Calculated properties

compound  symmetry  case  method  remark  result  measured
rhombohedral Pb₇Se₆Te  R3̄m, no. 166  neutral Se_Pb center (site 3 of 4), 42-atom cell, from the pure elements  PET-OMat-S (machine-learned potential)  -  energy of formation 2.32 eV  -
Mn3B2O6  Pnnm  -  HSE06  not the ground state  unit-cell edge length a 4.644 angstrom; lattice constant b 5.691 angstrom; c-axis lattice parameter 8.729 angstrom  a = 4.633, b = 5.638, c = 8.714 Å (diffraction, on the paper's own axes)